revPBE run on TaNb3N4 (space group Imm2) finished: cell volume per atom = 11.1 Å³ per atom
LDA run on SnCl5, freestanding sheet finished: DOS within ~0.2 eV of E_F = 0.728 states/eV per atom
PBE run on AuYTe2 (space group R3m) (remark: doubtful) finished: DOS within ~0.2 eV of E_F = 0.274 states/eV per atom
SevenNet-0 (machine-learned potential) run on Co2IrSi6 (space group I4/mmm) finished: bulk modulus B_0 = 163 GPa
LDA run on V2WTiO8 (space group Pm) finished: DOS within ~0.4 eV of E_F = 0.453 states/eV per atom, spin polarization near E_F = 45.82 %, maximum local spin moment = 1.355 μ_B
r2SCAN+rVV10 run on ZrReS2Te2 (space group P-6m2), at 0.5 GPa finished: cell volume per atom = 22.7 Å³ per atom
r2SCAN run on MgZn3O4 (space group P3m1) finished: bulk modulus B_0 = 143 GPa
SCAN run on Ti4Si3Ge (space group P2/m) (remark: doubtful: it includes the strain energy of another functional's geometry) finished: ΔE_f = -0.53 eV per atom
MACE-MPA-0 (machine-learned potential) run on Sc5Ga2N7 (space group C2/m) finished: lowest zone-centre optic mode frequency (negative when imaginary) = 84.36 cm^-1
rev-vdW-DF2 run on CdHg4S5 (space group I-4m2) (remark: without LO-TO splitting) finished: highest Γ-point phonon frequency = 264 cm^-1
r2SCAN run on WMoS2Se2 (space group P-6m2), (0001) in-plane biaxial strain of +1.5% finished: theoretical band gap E_g = 0.32 eV; vs experiment: WMoS2Se2 (alloy, P63/mmc): optical gap 1.74 eV (nanostructure, UV-Vis absorbance)
MACE-MPA-0+D3(BJ) (machine-learned potential) run on BiSbTe2 (space group P3m1), -1.2% [1-100] uniaxial strain finished: cell volume per atom = 33.1 Å³ per atom
PBEsol run on CdSn5O6, sheet, on the lattice of MgSn5O6 finished: average nearest-neighbor distance = 2.197 Å, distance between the outermost atomic planes = 2.487 Å, Cd-site bond length averaged over the 4 nearest neighbours = 2.172 Å
r2SCAN run on 10H-zinc sulfide finished: average electron effective mass = 0.20 m_e; vs experiment: ZnS (phase not stated): electron mass 0.28 m_e (300 K)
PBEsol run on Be2MgZn2O5 (space group Cm), (001) in-plane biaxial strain of +3% finished: cell volume per atom = 9.7 Å³ per atom
r2SCAN run on NaLaHfSnO6 (space group I-4), -0.8% uniaxial strain along [110] finished: mean transverse normal strain = 0.175 %